{"compound": "Ba2Au", "space_group": "Cmce", "method": "TPSS", "remark": "doubtful: it includes the strain energy of another functional's geometry", "formation energy from the elements [eV atom⁻¹]": -0.45}
{"compound": "ZnCdSn2P2As2", "space_group": "C2, no. 5", "system": "+2% [001] uniaxial strain", "method": "DFT (PBEsol)", "remark": "without LO-TO splitting", "highest phonon wavenumber at q = 0 (without LO–TO splitting) [1/cm]": 320}
{"compound": "CsO3I", "space_group": "R3m, no. 160", "method": "hybrid DFT (HSE06)", "mass density [g/cm3]": 4.844, "a [Å]": 6.669, "unit cell dimension c [Å]": 8.217, "measured": "a = 6.605, c = 8.087 Å (296 K, diffraction); CsO3I (cubic, Pm-3m): density 4.85 g/cm³"}
{"compound": "NiSnSb", "space_group": "Pmn21", "method": "DFT (r2SCAN)", "DOS within ~0.2 eV of EF [states/eV per atom]": 0.288, "Drude ħω_p (rms average over x, y and z) [eV]": 4.927, "direction-averaged ρλ [10⁻¹⁶ Ω m²]": 17.33}
{"compound": "PtGa2S4", "space_group": "C2/m, no. 12", "method": "BEEF-vdW", "remark": "doubtful: a missing or small moment may come from starting with too little spin, or none", "DOS within ~0.4 eV of EF [states/eV per atom]": 0.459}
{"compound": "Sr2CdSi", "space_group": "Amm2", "system": "on the lattice of Sr2InSi", "method": "DFT (PBEsol)", "DOS within ~0.2 eV of EF [states/eV per atom]": 0.720, "Fermi velocity averaged over the Fermi surface [10⁵ m/s]": 2.207, "Drude ħω_p (rms average over x, y and z) [eV]": 1.915, "direction-averaged ρλ [10⁻¹⁶ Ω m²]": 34.00}
{"compound": "MoPt2Co", "space_group": "P4/mmm, no. 123", "method": "DFT (PBEsol)", "transverse elastic wave velocity in the polycrystal [km/s]": 2.994, "θD^el [K]": 412.4}
{"compound": "SeS2 (selenium disulfide)", "space_group": "C2, no. 5", "system": "+0.5% [010] uniaxial strain", "method": "HSE06+D3(BJ)", "computed minimum direct band gap [eV]": 2.805}
{"compound": "cubic CsGeBr3", "space_group": "Pm-3m", "method": "optB88-vdW", "remark": "doubtful: it includes the strain energy of another functional's geometry", "formation energy from the elements [eV atom⁻¹]": -1.44}
{"compound": "layered perovskite K2SrTa2O7", "method": "DFT (r2SCAN)", "formation energy from the elements [eV atom⁻¹]": -3.01}
{"compound": "InGa4P2Sb3", "space_group": "I-4m2", "method": "DFT (PBEsol)", "remark": "without LO-TO splitting", "highest phonon wavenumber at q = 0 (without LO–TO splitting) [1/cm]": 313}
{"compound": "ZrCuZn2", "space_group": "F-43m, no. 216", "system": "constrained to the ZrAuZn2 lattice", "method": "DFT (r2SCAN)", "remark": "doubtful", "dimensionless electron–phonon coupling λel-ph": 0.591}
{"compound": "Sr2Au", "space_group": "Fm-3m, no. 225", "method": "DFT-LDA", "formation energy from the elements [eV atom⁻¹]": -0.53}
{"compound": "YZrCu2Ge2", "space_group": "P-6m2", "method": "DFT (PBEsol)", "lowest ω_opt(Γ) (< 0 if imaginary) [1/cm]": 114.5}
{"compound": "LaAgPt2Al2", "space_group": "Cccm, no. 66", "method": "AM05", "mean atomic volume [Å^3/atom]": 18.4}
{"compound": "SbTaO4", "space_group": "I41/a, no. 88", "method": "DFT (r2SCAN)", "formation energy from the elements [eV atom⁻¹]": -2.21}
{"compound": "Hf2ZnGa", "space_group": "Amm2", "method": "N12", "computed band gap Eg [eV]": 0.00}
{"compound": "Ga6P3AsSb2", "space_group": "P3m1, no. 156", "method": "PET-OMAD-S (machine-learned potential)", "incompressibility [GPa]": 64}
{"compound": "orthorhombic CuGeO3", "space_group": "Pmma", "system": "-1.5% uniaxial strain along [010]", "method": "r2SCAN+D3(BJ)", "remark": "not the ground state", "a [Å]": 8.297, "cell parameter along the b axis [Å]": 2.893, "unit cell dimension c [Å]": 4.866, "mass density [g/cm3]": 5.237, "mean nearest-neighbour distance [Å]": 1.784, "minimum distance from O to its nearest neighbors [Å]": 1.743, "measured": "CuGeO3 (orthorhombic, paramagnetic undimerized, Pmma): a = 4.796, b = 8.466, c = 2.94 Å (295 K, Pbmm setting, X-ray and neutron powder diffraction, on the paper's own axes); unstrained CuGeO3 (Pmma): density 5.11 g/cm³"}
{"compound": "V2InC", "space_group": "P63/mmc, no. 194", "method": "hybrid DFT (HSE06)", "DOS within ~0.2 eV of EF [states/eV per atom]": 0.439}
{"compound": "Ti6AgIn", "space_group": "Pm-3, no. 200", "method": "PBEsol+DMFT", "largest long-lived d-shell local moment in the paramagnetic state [μB]": 0.227, "largest equal-time local magnetic moment of any d shell [μB]": 1.688, "mass enhancement factor": 1.261}
{"compound": "Hf2AuCu", "space_group": "P4/mmm, no. 123", "method": "DFT (PBEsol)", "incompressibility [GPa]": 152}
{"compound": "chalcopyrite zinc silicon arsenide", "system": "at 0.5 GPa", "method": "DD-RSH-CAM", "computed minimum direct band gap [eV]": 1.772, "measured": "ZnSiAs2 (chalcopyrite, I-42d) at ambient pressure: smallest direct gap 2.13 eV (298 K)"}
{"compound": "GaB4As5", "space_group": "Cm, no. 8", "method": "DFT (r2SCAN)", "formation energy from the elements [eV atom⁻¹]": -0.07}
{"compound": "MgHgS2", "space_group": "R-3m, no. 166", "system": "biaxially strained by -0.5% in the (0001) plane", "method": "DFT (r2SCAN)", "total energy per atom referenced to zero strain [meV per atom]": 0.289, "average of the two in-plane principal stresses (tension taken as positive) [GPa]": -0.390}
{"compound": "Cu2TeI6", "space_group": "R-3, no. 148", "method": "HSE06+D3", "remark": "without LO-TO splitting", "highest phonon wavenumber at q = 0 (without LO–TO splitting) [1/cm]": 172}
{"compound": "KRhSe2", "space_group": "P-3m1, no. 164", "method": "DFT (PBEsol)", "lowest ω_opt(Γ) (< 0 if imaginary) [1/cm]": 96.42}
{"compound": "IrPtAl2", "space_group": "Fm-3m", "method": "hybrid DFT (HSE06)", "computed band gap Eg [eV]": 0.00}
{"compound": "In4Ga2P3As3", "space_group": "P3m1, no. 156", "system": "at 2 GPa", "method": "hybrid DFT (HSE06)", "a [Å]": 4.103, "unit cell dimension c [Å]": 20.20, "mass density [g/cm3]": 5.168, "mean nearest-neighbour distance [Å]": 2.469, "minimum distance from In to its nearest neighbors [Å]": 2.520, "distance from In to its farthest first-shell neighbor [Å]": 2.614}
{"compound": "Y2PtAg", "space_group": "P4/mmm", "method": "DFT (PBEsol)", "computed band gap Eg [eV]": 0.00}
{"compound": "Sc3BSn", "space_group": "Pm-3m, no. 221", "method": "DFT (PBEsol)", "polycrystalline longitudinal sound velocity [km/s]": 6.433, "transverse elastic wave velocity in the polycrystal [km/s]": 4.030, "θD^el [K]": 490.7}
{"compound": "CuBi2VO6", "space_group": "C2/m, no. 12", "method": "DFT (r2SCAN)", "remark": "doubtful: a missing or small moment may come from starting with too little spin, or none", "DOS within ~0.2 eV of EF [states/eV per atom]": 0.220}